Calculated properties

DFT (PBEsol) run on tetragonal ZrAl2Ga (#123) (remark: without LO-TO splitting) finished: highest optical phonon frequency at Γ = 317 1/cm
DFT (PBEsol) run on tetragonal CaMg2Zn3 (#123) finished: average volume per atom = 19.1 Å^3/atom
PBEsol+DMFT run on cubic MnFeNiGa (#216), P = 10 GPa finished: maximum PM-phase persistent d-shell moment = 3.005 Bohr magnetons, maximum short-time (τ = 0) d-shell moment = 3.286 Bohr magnetons
r2SCAN+D3(BJ) run on Cs2SeI4 (I4/mmm), +2.4% biaxial strain in the (001) plane, other dimensions held (remark: without LO-TO splitting) finished: highest optical phonon frequency at Γ = 136 1/cm
DFT (r2SCAN) run on monoclinic CrAgTe4 (#10) (remark: not the ground state) finished: net magnetization = 0.48 μ_B/atom
DFT (LDA) run on tetragonal MgSc2Se4 (#121), constrained to the MgAl2Se4 lattice finished: static dielectric constant ε0 = 9.5
SevenNet-l3i5 (machine-learned potential) run on tetragonal Gd3GaO (#115) finished: ΔEf = -1.46 eV atom⁻¹
revTPSS run on cubic Zn2Si (#225) finished: ΔEf = 0.15 eV atom⁻¹
r2SCAN0 run on cubic antiperovskite Sr3GeO finished: average volume per atom = 25.5 Å^3/atom; vs experiment: Sr3GeO (Pnma): volume 25.73 Å³/atom (diffraction)
WC run on tetragonal TaPt (#123) finished: theoretical VBM–CBM gap = 0.00 eV; vs experiment: TaPt (phase not stated): band gap 0 eV (a metal, no gap)
DFT (PBEsol) run on KCuTe (P63/mmc) finished: B0 = 33 GPa
DFT (PBEsol) run on BaSb2Al2O7 (R32), -2.4% uniaxial strain along [11-20] finished: static dielectric constant ε0 = 9.3
DFT (r2SCAN) run on orthorhombic Ni3S (#63), (001)-plane biaxial strain: +4.5%, cell clamped out of plane finished: electronic density of states near the Fermi level (within about 0.2 eV) = 1.053 states/eV per atom, energy relative to the unstrained structure = 60.33 meV/atom, average in-plane normal stress (+ tensile, − compressive) = 16.15 GPa
r2SCAN+D3(BJ)-ATM run on Mg2Al2S2Se3 (P-3m1) finished: me* = 0.39 mₑ
DFT (r2SCAN) run on rhombohedral K5CuSb2 (#166) finished: lowest optical-branch frequency at the BZ center (negative for an imaginary mode) = 37.55 1/cm, average lattice thermal conductivity at 300 K = 0.488 W/(m·K), lattice contribution to the thermal conductivity normal to the c axis at 300 K = 0.478 W/(m·K), c-axis lattice thermal conductivity at 300 K = 0.509 W/(m·K), directionally averaged lattice thermal conductivity at 300 K without isotope scattering = 0.489 W/(m·K)
DFT (PBEsol) run on tetragonal VRu2Zn (#123), -1% [110] uniaxial strain (remark: doubtful: differences from other cells or methods may come from unequal k-meshes, smearings or other settings) finished: lowest optical-branch frequency at the BZ center (negative for an imaginary mode) = -27.58 1/cm
PBEsol+DMFT run on half-Heusler TaRhSn finished: maximum PM-phase persistent d-shell moment = 0.009 Bohr magnetons, maximum short-time (τ = 0) d-shell moment = 1.209 Bohr magnetons
PBEsol+D3(BJ) run on orthorhombic SiC (#65), P = 6 GPa finished: average volume per atom = 13.6 Å^3/atom; vs experiment: SiC (51-layer polytype, R3m) at ambient pressure: volume 10.34 Å³/atom (diffraction)
DFT (PBEsol) run on hexagonal LiSr2CuBi2 (#187) finished: average volume per atom = 27.5 Å^3/atom
rVV10 run on monoclinic Ta2W2Se6TeS (#8) finished: theoretical VBM–CBM gap = 0.00 eV
DFT (PBEsol) run on orthorhombic WMoRu4Ir2 (#38) finished: electron-phonon resistivity at 300 K = 13.7 μΩ·cm
DFT (r2SCAN) run on trigonal CrTiSi3C5 (#156), -0.5% isotropic strain within the (0001) plane finished: lowest optical-branch frequency at the BZ center (negative for an imaginary mode) = 85.85 1/cm
PET-MAD-S 1.6 (machine-learned potential) run on monoclinic Sr2SbSnAs (#11) (remark: without LO-TO splitting) finished: highest optical phonon frequency at Γ = 199 1/cm
PBEsol+D3(BJ) run on tetragonal K2HgSnSe4 (#121), -1.5% isotropic strain within the (001) plane finished: average volume per atom = 25.2 Å^3/atom; vs experiment: unstrained K2HgSnSe4 (I-42m): volume 28.27 Å³/atom (diffraction)
DFT (r2SCAN) run on Cd4MgS4Se (R3m), +2.4% biaxial strain in the (11-20) plane, other dimensions held (remark: without LO-TO splitting) finished: highest optical phonon frequency at Γ = 345 1/cm
hybrid DFT (HSE06) run on hexagonal Mo2Al (#194) finished: theoretical VBM–CBM gap = 0.00 eV
rVV10 run on rhombohedral ScGeSbTe4 (#160), (0001)-plane biaxial strain: +3%, cell clamped out of plane finished: lowest optical-branch frequency at the BZ center (negative for an imaginary mode) = 28.15 1/cm
PET-OMAD-S (machine-learned potential) run on B33 ZrNi finished: B0 = 132 GPa
DFT (r2SCAN) run on tetragonal Nb2MoAu (#123) finished: product of resistivity and electron mean free path in the ab plane = 9.472 10⁻¹⁶ Ω m²
OFR2 run on CaY2InN (P4/mmm) finished: electronic density of states near the Fermi level (within about 0.2 eV) = 0.159 states/eV per atom
DFT (r2SCAN) run on monoclinic CrMo2Rh6Pt3 (#12) finished: ρ_calc = 13.99 g/cm^3, average distance from each atom to its closest neighbor = 2.689 Å, lattice parameter a = 9.390 Å, lattice constant b = 5.483 Å, unit-cell edge length c = 6.671 Å, β angle of the conventional unit cell = 90.85 °
hybrid DFT (HSE06) run on Li3Ag (Cmmm) (remark: doubtful: it includes the strain energy of another functional's geometry) finished: ΔEf = -0.10 eV atom⁻¹